Simulation summary

At the PBE+U linear response, mean field level, Cl6K2MnNi [P4/m, tetragonal] (transition: Néel) shows a Néel temperature in the mean-field approximation (linear response) of 240 K. At the r2SCAN meta-GGA level, BaNbO6Pa [P-6c2, hexagonal] shows a calculated density of 5.97 g cm⁻³, an energy relative to competing phases of 55 meV atom⁻¹ and a cohesive energy of 6.92 eV per atom. According to r²SCAN+rVV10, CuPd2Cl6 [P21/c] has a largest site-resolved magnetic moment of 0.53 μ_B, a magnetisation μ_0M of 0.00 T and an energy of the lowest non-ferromagnetic order relative to the ferromagnetic state of -2.4 meV per magnetic atom. At the r2SCAN meta-GGA level, CaCu5-type Co5Y shows an energy of antiparallel relative to parallel spins with identical cell and atomic positions of 97.8 meV per magnetic atom, a change in E_AFM − E_FM per 1% volume expansion of -2.40 meV per magnetic atom, an excess volume ΔV/V of the FM configuration over the antiparallel configuration of -1.57 % and a FM/AFM ratio of local magnetic moment magnitudes of 1.07. At the r²SCAN+U level, Cs4F11Mn2 [I4mm, tetragonal] shows a ΔH_f of -2.96 eV per atom. According to r²SCAN+U+rVV10, Cl6CrCs2Sn [C2/c, monoclinic] (remark: the magnetic order is undecided) has a magnetization M of 0.40 Bohr magnetons per atom. At the r2SCAN meta-GGA level, ClCrCs3O4 [I4/mcm, tetragonal] shows a ΔH_f of -2.11 eV per atom. At the r2SCAN meta-GGA level, FeRhSe4 [P2_1/c, monoclinic] shows a magnetization M of 0.00 Bohr magnetons per atom. At the r²SCAN+rVV10 level, ClI2Rh [C2/c, monoclinic] shows a calculated density of 5.59 g cm⁻³, an energy relative to competing phases of 11 meV atom⁻¹ and a cohesive energy of 3.05 eV per atom. At the r2SCAN meta-GGA level, Ag33In8Sm7 [R3m, rhombohedral] shows a cell volume per atom of 20.3 A^3/atom. According to r²SCAN+rVV10, lanthanum oxyselenide [I4/mmm, tetragonal] has a ΔH_f of -3.43 eV per atom. At the r²SCAN+U level, Ba3NiO4 [P4/mbm, tetragonal] shows a magnetization M of 0.00 Bohr magnetons per atom. According to r²SCAN+rVV10, InCl [P213] has a magnetization M of 0.00 Bohr magnetons per atom. According to r²SCAN+rVV10, FeGeMn [P4/nmm, tetragonal] has a magnetization M of 1.80 Bohr magnetons per atom. At the rev-vdW-DF2 level, lutetium oxychloride [R-3m, rhombohedral] shows a cell volume per atom of 18.4 A^3/atom. At the DFT (PBE) level, BBeTi [Pnma, orthorhombic] shows a bulk modulus B_0 of 180 GPa. According to r2SCAN meta-GGA, Cs3Au3Sb2 [Cmcm] has a ΔH_f of -0.58 eV per atom. According to r2SCAN meta-GGA, InMnNaS3 [P6_3mc, hexagonal] has a calculated density of 3.79 g cm⁻³, an energy relative to competing phases of 8 meV atom⁻¹ and a cohesive energy of 3.70 eV per atom. At the r2SCAN meta-GGA level, Li2ZnSn [Fm-3m] shows a calculated density of 4.91 g cm⁻³, an energy relative to competing phases of 101 meV atom⁻¹, a cohesive energy of 2.23 eV per atom and a D(E_F) of 0.27 per eV per atom. At the PBEsol+DMFT at 600 K, paramagnetic level, Li2CoSiO4 [Pc] (double counting: following, kelvin: 600) shows a largest PM-state long-lived site magnetic moment along one axis calculated with DMFT of 2.9 μ_B and a maximum instantaneous local moment along a single axis (DMFT) of 2.89 μ_B. According to r²SCAN+rVV10, zirconium trichloride [P6_322, hexagonal] has a cell volume per atom of 24.7 A^3/atom. Experimentally, ZrCl3 (C2/m) has a volume of 40.84 Å³/atom (diffraction). At the HSE06 hybrid DFT level, BeN4Si2Sr [P-62c, hexagonal] shows a theoretical E_g of 4.21 eV. According to r²SCAN+rVV10 with independent particles and HSE06's gap, Br3InTl2 [Cmcm, orthorhombic] (gap: HSE06, wavelength: 490, thickness: 500) has a variation of the optical absorption onset with polarisation of 0.28 eV, an absorption coefficient at 490 nm of 2.40 per μm, a theoretical maximum solar cell efficiency for a film 500 nm thick of 14.5 % and an electronic contribution to the relative permittivity at the independent-particle level of 5.95. According to r²SCAN+rVV10, NdMoBO6 [P21] (remark: 4f moments left out) has a magnetization M of 0.00 Bohr magnetons per atom.